Computed values

crystal & space group & case & functional & remark & result & experiment \\
\hline
Al$_2$Cu$_2$Pt & R3m & - & PBE & - & mean density of states in a window of roughly ±0.2 eV centred on E$_F$ 0.396 states/eV per atom; free-carrier plasma energy averaged over all directions 6.148 eV; Drude ħω_p (ab-plane component) 6.594 eV; directionally averaged resistivity–mean free path product 9.972 10⁻¹⁶ Ω m²; ρλ perpendicular to the c-axis 8.272 10⁻¹⁶ Ω m²; ρλ figure of merit for c-axis transport 16.93 10⁻¹⁶ Ω m² & - \\
CdAl$_3$Mg$_{10}$ & Cm & - & PET-MAD-S 1.6 (machine-learned potential) & without LO-TO splitting & ω$_{max}$(Γ) 316 cm⁻¹ & - \\
ordered CdSe$_{0.5}$Te$_{0.5}$ & P3m1 & - & PBE+D3 & doubtful: it includes the strain energy of another functional's geometry & energy difference ΔE with respect to the Pmc21 phase 7.59 meV atom⁻¹ & - \\
Ag2KInF6 & Fm-3m & - & r²SCAN & - & electron effective mass 0.55 m_0 & - \\
NiFeMn & I4mm & - & r²SCAN & not the ground state & net magnetization 2.2 μB per atom & - \\
YLuGa2O6 & I-42m & at 7.5 GPa & PBE & - & mean atomic volume 11 Å3/atom & - \\
W$_2$NbCN$_2$ & Cm & - & r²SCAN & - & mean density of states in a window of roughly ±0.2 eV centred on E$_F$ 0.289 states/eV per atom & - \\
AlGaInP$_3$ & Cm & - & LDA & doubtful & electron effective mass 0.34 m_0 & - \\
HfCoNi2Si4 & Pm & +2% uniaxial strain along [100], other dimensions held & WC & - & mean density of states in a window of roughly ±0.2 eV centred on E$_F$ 0.435 states/eV per atom & - \\
tetragonal platinous sulfide & - & - & GFN1-xTB (tight binding) & doubtful: it relaxed to a cell whose proportions differ from the given one's by over 8%; without LO-TO splitting & ω$_{max}$(Γ) 370 cm⁻¹ & - \\
alpha-Sr$_3$P$_2$O$_8$ & R$\bar{3}$m & -0.8% biaxial strain in the (0001) plane & PBE0@PBE & - & calculated VBM–CBM gap 8.6 eV & - \\
thallium thiogallate & P$\bar{6}$m2 & - & PBE+D3(BJ) & - & ΔE$_f$ -0.4 eV atom⁻¹ & - \\
Sr$_6$Li$_2$SbAsO$_{12}$ & R$\bar{3}$ & +1.6% biaxial strain in the (11-20) plane, other dimensions held & PBEsol & doubtful & hole effective mass (harmonic mean over directions) 2.168 m_0 & - \\
MnSrSb$_2$ & I$\bar{4}$m2 & at 8 GPa & r²SCAN & - & largest on-site spin moment 3.955 μ_B & MnSrSb2 (orthorhombic Pnma) at ambient pressure: ordered moment 4 μB (single crystal, for Mn, 80 K, single-crystal neutron diffraction) \\
Pb3C2Ge & Cm & - & PBE+D3 & - & calculated VBM–CBM gap 0.0 eV & - \\
ordered PbS$_{0.5}$Se$_{0.5}$ & P$\bar{4}$m2 & - & PBEsol & doubtful & hole effective mass (harmonic mean over directions) 0.587 m_0 & - \\